Calculations on Ca₃Ni₈Ag (No. 160) with r2SCAN yield an average volume per atom of 14.4 A^3/atom.

Calculations on CaPb2I6 (R-3m) with a fit to the RPA's screening (on r²SCAN's bands) yield a screening parameter of 1.12 Å⁻¹.

With r2SCAN, we obtain for a (101)-oriented CaAgSi surface (No. 62) an electron work function of 2.84 eV.

Calculations on Cu₃PS₄ (No. 186) with r2SCAN yield an average volume per atom of 17.1 A^3/atom. Experimentally, Cu3PS4 (Pmn21) has a volume of 17.52 Å³/atom (diffraction).

Calculations on SrAlGeH (No. 166) with r²SCAN+rVV10 yield a crystallographic density Dx of 3.80 g/cm³, a decomposition energy (negative if stable) of 86 meV atom⁻¹ and an atomization energy per atom of 3.56 eV per atom.

Calculations on Ba2BiAlO6 (Fm-3m) with r²SCAN+rVV10 yield a crystallographic density Dx of 7.58 g/cm³, a decomposition energy (negative if stable) of 0 meV atom⁻¹ and an atomization energy per atom of 5.32 eV per atom.

Calculations on GaSb with 30% AlSb, doped with 10^19.38 cm⁻³ Zn, grown at 400 °C with anion share 1 and 10^−1 bar of hydrogen, annealed at 400 °C with VASP (PBEsol with hybrid band edges) yield a log₁₀(p/cm⁻³) of 19.38, an acceptor ionisation energy of 0.0175 eV, a log₁₀ of the charge carried by compensating defects in e per cm³ of 15.09 and a dopant supersaturation of -0.198 eV.

Calculations on (Zn, Te)-codoped GaSb (10^19.65 and 10^17.85 cm⁻³, respectively) grown at 525 °C with anion share 1 under a hydrogen partial pressure of 10^−1 bar and post-annealed at 400 °C with HSE (33% exact exchange) defect energies in mass action (remark: in holes, at the solubility limit) yield a log10 doping limit (cm⁻³) of 20.37.

Calculations on Si: silicon with 1 Na added and 3 Si removed, in charge state −1, structure 7e6770 with our DFT code (PBEsol) yield an energy change from the start of -2.16 eV.

Calculations on TlCuS (No. 129) with r²SCAN+rVV10 yield a total magnetic moment per atom of 0.00 μB per atom.

Calculations on hexagonal Li₂O₂ with HSE06 yield a computed smallest direct gap of 4.44 eV. Experimentally, it has an optical gap of 3.0 eV (powder, 295 K, UV/Vis diffuse reflectance).

Calculations on Zr₂Bi (No. 139) with PBEsol yield a total magnetic moment per atom of 0.00 μB per atom.